LiI2 (P-1); PBEsol; average volume per atom: 35.9 A^3/atom
Ta2NbWRu2 (Cmmm); r2SCAN; largest Ru–ligand distance in the first coordination shell: 3.214 Å
TaPt (Pmma), uniaxially strained by -2% along [001]; PBEsol; density of states N(E) averaged over approximately E_F ± 0.2 eV: 0.795 states/eV per atom; average Fermi velocity: 3.994 10⁵ m/s; elastic strain energy: 7.439 meV/atom; uniaxial stress (tension positive): -7.606 GPa
TiTa3N4 (P-6m2); LDA; formation energy: -1.51 eV/atom
Mg2ZrLi (P4/mmm), on the lattice of Mg2ZrCu; PBEsol; product of resistivity and electron mean free path in the ab plane: 8.144 10⁻¹⁶ Ω m²; product of resistivity and electron mean free path along the c direction: 17.54 10⁻¹⁶ Ω m²
C49 TiSi2 (Cmcm), +3% uniaxial strain along [001]; LDA; average volume per atom: 13.9 A^3/atom [experimental value: unstrained TiSi2 (Fddd): volume = 14.14 Å³/atom (diffraction)]
barium zirconium oxide (I4/mcm), (001) plane strained biaxially by +3%, remaining dimensions unchanged; HSE06; computed direct gap E_g,dir: 4.530 eV [experimental value: unstrained BaZrO3 (cubic perovskite, Pm-3m): smallest direct gap = 5.3 eV (Gamma-Gamma)]
TiVSi (P4/nmm); AM05; average volume per atom: 14.1 A^3/atom
Si3CGe2 (I-4m2), uniaxially strained by -2.4% along [110]; LDA; density of states N(E) averaged over approximately E_F ± 0.2 eV: 0.082 states/eV per atom; elastic strain energy: 4.241 meV/atom; uniaxial stress (tension positive): -3.247 GPa
ordered Zr0.25Ti0.75S2 (R-3m), at p = 6 GPa; HISS; computed direct gap E_g,dir: 0.395 eV
ordered KTe0.5S1.5 (Cc); PBEsol; average volume per atom: 30.1 A^3/atom [experimental value: KTe0.5S1.5 (P21/c): volume = 31.75 Å³/atom (293 K, diffraction)]
NiAs-type SnCu (P63/mmc); HISS (remark: without LO-TO splitting); highest Γ-point phonon frequency: 231 cm^-1
BiN2F5 (Immm), sheared by +1.2% between the [010] and [100] axes; r2SCAN+D3(BJ); average nearest-neighbour interatomic distance: 1.767 Å; shortest center-to-vertex distance in the F coordination polyhedron: 1.963 Å; largest F–ligand distance in the first coordination shell: 2.139 Å
Cu2Co2PtNi (P4/mmm), +0.5% biaxial strain in the (001) plane; PBEsol; density of states N(E) averaged over approximately E_F ± 0.2 eV: 1.129 states/eV per atom; spin polarization P close to the Fermi level: -68.57 %; largest on-site spin moment: 1.717 μ_B; elastic strain energy: 0.440 meV/atom; average in-plane stress (tensile positive): 1.044 GPa
Ga4BP5 (I-4m2); GFN1-xTB (tight binding); bulk modulus: 81 GPa
ordered Ba0.5Sr0.5AgSb (P-3m1); PBEsol (remark: without LO-TO splitting); highest Γ-point phonon frequency: 157 cm^-1